Simulation summary

[HISS] Ni6Rh3V2Ta (C2/m), +3% biaxial strain in the (100) plane: calculated band gap = 0.00 eV
[DFT (PBEsol)] Hg2Pb2SSe3 (R3m): formation energy = -0.22 eV/atom
[PET-OMat-S (machine-learned potential)] Nb5Sb (Cmmm) (remark: without LO-TO splitting): highest zone-center phonon frequency = 235 cm-1
[DFT (PBEsol)] Cd5Se2Te3 (Immm): formation energy = -0.33 eV/atom
[MS0] Ti4Ge2SnPb (P2/m): formation energy = -0.32 eV/atom
[r2SCAN+rVV10] Cu2IrBa (R-3m), on the lattice of BaNiCu2: calculated band gap = 0.00 eV
[rVV10] C4H10N2O4 (Pccn), +2% biaxial strain in the (010) plane, other dimensions held: calculated smallest direct gap = 4.918 eV
[DFT (PBEsol)] FeCo2Ni (P4/mmm): density of states within about 0.2 eV of the Fermi level = 0.932 states/eV per atom, mean Fermi velocity = 3.262 10⁵ m/s, spin polarisation near the Fermi level = -55.80 %, largest spin moment on one atom = 2.601 μB, magnetocrystalline anisotropy (positive for an easy axis) = 0.016 meV/atom, magnetocrystalline anisotropy per volume (positive for an easy axis) = 0.242 MJ/m³
[DFT (PBEsol)] RuPd (P-3m1): bulk modulus = 261 GPa
[optB88-vdW] CaZnV2O7 (C2): calculated smallest direct gap = 2.980 eV
[AM05] α-Li3N, -2% biaxial strain in the (0001) plane (remark: doubtful): static dielectric constant = 10.6; vs measured: unstrained Li3N (P6/mmm): static permittivity 6 (along c, infrared reflectivity)
[r2SCAN meta-GGA] W3CrO12 (Cm), at 5 GPa: longest distance from O to its first shell of neighbours = 2.082 Å, change in volume = -3.073 %
[r2SCAN-L] HfNi3Si4 (Pm), -3% biaxial strain in the (010) plane: volume = 13.3 Å³/atom
[DFT (PBEsol)] SnZn6Sc6Ge2 (C2/m): volume = 17.6 Å³/atom
[SevenNet-0 (machine-learned potential)] MgLa3S (Pmmm) (remark: doubtful: it relaxed to a cell whose proportions differ from the given one's by over 8%): formation energy = -0.72 eV/atom
[SevenNet-0 (machine-learned potential)] Mn5B2Si (I4/mcm): volume = 10.0 Å³/atom
[PET-OMat-S (machine-learned potential)] ReV4 (I4/m): volume = 13.7 Å³/atom
[DFT (PBEsol)] Ir3MoSc4 (I4/mmm): lowest optical phonon at the zone centre (negative if imaginary) = 103.3 cm⁻¹
[DFT (PBEsol)] LiCsGeF6 (P312): elastic constant C33 = 51.79 GPa, elastic constant C44 = 13.12 GPa, Poisson's ratio (Hill average) = 0.306, longitudinal speed of sound in a polycrystal = 3.514 km/s, transverse speed of sound in a polycrystal = 1.857 km/s, elastic Debye temperature = 241.8 K
[DFT (PBEsol)] YGe2TaO8 (I-4m2), +1.5% uniaxial strain along [001]: energy relative to the unstrained cell = 2.969 meV/atom, uniaxial stress, positive in tension = 5.390 GPa
[SCAN] LiInO2 (P63/mmc): volume = 13.5 Å³/atom
[MS-B86bl] WPd2Pt (I4/mmm): density of states within about 0.2 eV of the Fermi level = 0.552 states/eV per atom, mean Fermi velocity = 4.796 10⁵ m/s
[r2SCAN meta-GGA] Cu3NiBa2Si2 (P3m1): lattice constant a = 4.131 Å, lattice constant c = 11.28 Å, density = 5.778 g/cm³, mean distance to the nearest neighbour = 2.576 Å
[TASK] Ga2Ca3O6 (I4/mmm), +2% uniaxial strain along [100]: onset of strong absorption (10 per μm) = 6.007 eV, reflectance at 589 nm = 8.169 %, refractive index at 589 nm = 1.800, extinction coefficient at 589 nm = 0.000, refractive index at 193 nm = 2.061, extinction coefficient at 193 nm = 0.185